First-principles data

| Compound | Space group | System | Method | Remark | Result | measured |
|---|---|---|---|---|---|---|
| rhombohedral Hf4C3N | R-3m, No. 166 | - | r2SCAN+rVV10 | - | mean density of states in a window of roughly ±0.2 eV centred on E_F 0.141 states/eV per atom | - |
| InTaO2S2 | Cmmm | - | DFT-PBE | - | formation energy from the elements -1.37 eV/atom | - |
| rock-salt calcium monotelluride | - | - | r2SCAN+D3(BJ) | - | mean atomic volume 31.9 A^3/atom | volume 31.93 Å³/atom (diffraction) |
| Y3ScO6 | R3 | - | PET-OMAD-S (machine-learned potential) | - | mean atomic volume 13.5 A^3/atom | - |
| Bi3Sb5 | R3m | +0.75% biaxial strain in the (0001) plane | DFT-PBEsol | - | ε_zz (z normal to the (0001) plane) -0.796 % | - |
| 3C-aluminium nitride | - | -0.75% [111] uniaxial strain | DFT-r2SCAN | - | strain energy 0.869 meV/atom; uniaxial stress (tension positive) -3.420 GPa | - |
| BaCuP | P63/mmc | - | PET-OMAD-S (machine-learned potential) | - | formation energy from the elements -0.76 eV/atom | - |
| cubic tin hafnium titanium oxide Sn2HfTiO6 | Fm-3m, No. 225 | at the lattice parameters of Pb2HfTiO6 | DFT (LDA) | - | hole effective mass (harmonic mean over directions) 0.357 m0 | - |
| MgZnSe2 | R3m | - | MACE-MPA-0+D3(BJ) (machine-learned potential) | without LO-TO splitting | highest Γ-point phonon frequency 293 1/cm | - |
| tetragonal baria (BaO) | P4/nmm, No. 129 | - | DFT (LDA) | doubtful: the cell is unstable against strain in DFT | c11 82.92 GPa; c12 127.5 GPa; c13 18.87 GPa; c33 75.36 GPa; c44 18.73 GPa | - |
| tetragonal silver monoxide (AgO) | P42/mmc, No. 131 | under biaxial strain of +0.75% in the (001) plane | PET-OMat-S (machine-learned potential) | - | mean atomic volume 15.2 A^3/atom | unstrained AgO (C2/c): volume 13.31 Å³/atom (diffraction) |
| rhombohedral lithium manganese vanadium oxide Li2MnV3O8 | R3m, No. 160 | - | RPBE | - | net magnetic moment μ 0.57 μ_B/atom | - |